[r2SCAN+SOC] Cu3Zn5 in #65: computed energy gap = 0.00 eV
[rev-vdW-DF2] rhombohedral BN, under uniaxial strain of +1% in the [11-20] direction (remark: without LO-TO splitting): highest-frequency Γ mode without LO–TO splitting = 1334 cm-1 [observed: unstrained BN (rhombohedral, ABC stacking, R3m): highest zone-centre phonon 1366 cm⁻¹ (powder, Raman spectroscopy)]
[SCAN+rVV10] NaBiSSe in #160 (remark: doubtful): hole eff. mass (directional harmonic avg.) = 1.259 m_0
[PET-OMAD-S+D3(BJ) (machine-learned potential)] ZrRhAs in #216: atomic volume = 17.8 Å3/atom
[r2SCAN+D3(BJ)] Sr2AuAs in #225, with the lattice vectors of Ba2AuAs: computed lowest direct band-gap energy E_dir = 0.921 eV
[HSE] GaAlNAs in #31: E_f = -0.59 eV/atom
[HSE] Mn2CoPt9 in P-3m1 (remark: not the ground state): net magnetization = 1.11 Bohr magnetons per atom
[vdW-DF3-opt1] CsBeAs in #187: computed lowest direct band-gap energy E_dir = 0.953 eV
[HSE] ScZrTi2Bi2 in #107: computed energy gap = 0.00 eV
[DFT-LDA] MgZn4O5 in #166: E_f = -2.04 eV/atom
[evGW0@PBEsol] HfSn3O8 in #121: computed energy gap = 3.34 eV
[r2SCAN-L] AgPt3 in #47: DOS near EF (about ±0.2 eV) = 1.288 states/eV per atom, average vF = 2.886 10⁵ m/s
[mTASK] B4NP2As in #6: computed energy gap = 0.64 eV
[r2SCAN+rVV10] HfZr2Ti3Nb3Pd3 in #35: DOS near EF (about ±0.4 eV) = 0.907 states/eV per atom, enthalpy of mixing ΔH_mix from the P4mm end members HfTiNbPd and ZrTiNbPd = 0.467 meV/atom
[HSE] LaMnAsO6 in #149: mass per unit volume = 5.546 g cm⁻³, nearest-neighbor distance averaged over all atoms = 1.900 Å, a = 4.922 Å, unit-cell edge length c = 5.205 Å, ⟨dNN⟩ (As site, 6-fold coordination) = 1.825 Å
[GGA-PBEsol] Cs2SrZnBr6 in Fm-3m: VRH shear modulus G = 10.46 GPa, Young's modulus (Voigt–Reuss–Hill average) = 27.59 GPa, elastic stiffness coefficient c11 = 44.13 GPa, elastic stiffness coefficient c12 = 16.00 GPa, elastic stiffness coefficient c44 = 8.57 GPa
[PET-OMAD-S (machine-learned potential)] AgCuSn in #139: B0 = 88 GPa
[HSE] Ag2LaPtGa in #107 (remark: doubtful: it includes the strain energy of another functional's geometry): E_f = -0.59 eV/atom
[MACE-MPA-0 (machine-learned potential)] In3AlSb4 in #6: E_f = -0.13 eV/atom
[MACE-MPA-0+D3(BJ) (machine-learned potential)] CdGeN2 in #122: E_f = -0.10 eV/atom
[HSE] MgHg2ZnS4 in #160: a = 4.052 Å, unit-cell edge length c = 39.76 Å, mass per unit volume = 5.454 g cm⁻³, nearest-neighbor distance averaged over all atoms = 2.442 Å
[GGA-PBEsol] KCuTe in #194: a = 4.399 Å, mass per unit volume = 4.556 g cm⁻³, nearest-neighbor distance averaged over all atoms = 2.882 Å [observed: a = 4.46 Å]
[AM05] MoPd3 in #59: computed energy gap = 0.00 eV
[HSE] Rb2NaMgF6 in #225 (remark: without LO-TO splitting): highest-frequency Γ mode without LO–TO splitting = 422 cm-1
[DD-PBE0] low cristobalite (SiO2): computed lowest direct band-gap energy E_dir = 10.16 eV [observed: SiO2 (P42/mnm): optical gap 8.75 eV (single crystal, 290 K, optical absorption threshold)]
[HSE] Pb6S5 in #12, under biaxial strain of -1% in the (001) plane: atomic volume = 27.6 Å3/atom
[r2SCAN+D3(BJ)-ATM] cubic SrTiO3 in #221, [110]–[001] shear strain: +3.38% (remark: without LO-TO splitting): highest-frequency Γ mode without LO–TO splitting = 555 cm-1 [observed: unstrained SrTiO3 (cubic perovskite, Pm-3m): highest zone-centre phonon 544 cm⁻¹ (single crystal, 300 K, infrared ellipsometry)]
[r2SCAN+D3(BJ)] ZnPI in Cmcm (remark: without LO-TO splitting): highest-frequency Γ mode without LO–TO splitting = 372 cm-1
[r²SCAN] Ga2Al2P3Sb in #8: E_f = -0.48 eV/atom
[r²SCAN] Al2B3N5 in #160, under biaxial strain of -1.5% in the (0001) plane (remark: without LO-TO splitting): highest-frequency Γ mode without LO–TO splitting = 1236 cm-1
[GGA-PBEsol] CdZn4S4Se in #44: B0 = 72 GPa
[HSE] SnPb2O4 in #1, +4.5% biaxial strain parallel to (001), zero out-of-plane strain: computed energy gap = 2.68 eV